According to HSE06 hybrid DFT, LiTlHgTe2 [I-4m2] has a calculated VBM–CBM gap of 1.29 eV.
According to HSE06 hybrid DFT, Bi2ThO3F4 [P63/mmc] has a calculated VBM–CBM gap of 4.19 eV.
At the HSE06 hybrid DFT level, NaLiSr2F6 [P21/c] shows a calculated VBM–CBM gap of 9.38 eV.
According to HSE06+D3, LaBiS3 [Pnma] has a calculated VBM–CBM gap of 2.14 eV.
At the HSE06 hybrid DFT level, γ-tellurium dioxide shows a calculated VBM–CBM gap of 4.25 eV. In the lab, TeO2 (P41212) shows a band gap of 3.58 eV (powder, 295 K, diffuse reflectance).
At the optB86b-vdW level, α-bismuth triborate [C2] shows a calculated VBM–CBM gap of 3.74 eV. Measurements on BiB3O6 (C2) find a band gap of 4.55 eV (single crystal).
According to r2SCAN+U, ZnCo4SiO8 [Imm2] has a calculated VBM–CBM gap of 1.15 eV.
According to r2SCAN+rVV10, lithium hydroxide (LiOH) [P1] has a calculated VBM–CBM gap of 5.26 eV.
At the HSE06 hybrid DFT level, RbNa3O2 [P4/nmm] shows a calculated VBM–CBM gap of 3.14 eV.
At the LAK level, BaCaSi [Pnma] shows a calculated VBM–CBM gap of 0.59 eV.
According to r2SCAN meta-GGA, CuTa2S4 [R3m] has a calculated VBM–CBM gap of 0.00 eV.
At the HSE06 hybrid DFT level, NaHF(BF4) [Pc] shows a calculated VBM–CBM gap of 10.13 eV.
At the HSE06 hybrid DFT level, Rb2MnCl6 [Fm-3m] shows a calculated VBM–CBM gap of 2.12 eV.
At the DFT (PBE) level, LiScNiGe [F-43m] shows a calculated VBM–CBM gap of 0.62 eV.
According to GW (G0W0 from r2SCAN), CaIn2P2 [P63/mmc] has a calculated VBM–CBM gap of 1.26 eV.
At the HSE06 hybrid DFT level, LaAuO3 [C2/c] shows a calculated VBM–CBM gap of 3.16 eV.
At the an optimally tuned hybrid level, KNa5O3 [P3m1] shows a calculated VBM–CBM gap of 4.01 eV.
According to r2SCAN+rVV10, Au3IrI6 [R-3] has a calculated VBM–CBM gap of 1.58 eV.
According to r2SCAN meta-GGA, KV4O8 [I4/m] has a calculated VBM–CBM gap of 0.00 eV.
According to HSE06 hybrid DFT, Na2MgGe5 [I-42d] has a calculated VBM–CBM gap of 1.03 eV.
According to DD-r2SCANH with spin-orbit coupling, Zr3Rh2IrBi3 [Imm2] has a calculated VBM–CBM gap of 1.37 eV.
According to HSE06 hybrid DFT, CaGe2 [P-3m1] has a calculated VBM–CBM gap of 0.00 eV.
At the r2SCAN meta-GGA level, HfRhGe [F-43m] shows a calculated VBM–CBM gap of 0.00 eV.
At the DD-r2SCANH with spin-orbit coupling level, LaMoN3 [R3c] shows a calculated VBM–CBM gap of 1.83 eV.
According to HSE06 hybrid DFT, Li2HgSc2Te5 [P3m1] has a calculated VBM–CBM gap of 0.81 eV.
According to r2SCAN meta-GGA, LiPd2B2 [I4/mmm] has a calculated VBM–CBM gap of 0.00 eV.
At the r2SCAN meta-GGA level, LiMn2BO4 [I-42m] shows a calculated VBM–CBM gap of 2.68 eV.
At the HSE06 hybrid DFT level, W3Se4 [R-3] shows a calculated VBM–CBM gap of 0.00 eV.
According to r2SCAN+rVV10, YAgSn2Se4 [Cmmm] has a calculated VBM–CBM gap of 0.00 eV.
According to r2SCAN meta-GGA, KCu4Cl5 [I-4] has a calculated VBM–CBM gap of 1.79 eV.
According to DD-r2SCANH with spin-orbit coupling, TlTaO4 [Pnc2] has a calculated VBM–CBM gap of 3.78 eV.
At the HSE06 with spin-orbit coupling level, KMgBi [P4/nmm] shows a calculated VBM–CBM gap of 0.44 eV. In the lab, KMgBi (P4/nmm) shows a band gap of 0.02 eV (single crystal, 5.2 K, scanning tunnelling spectroscopy).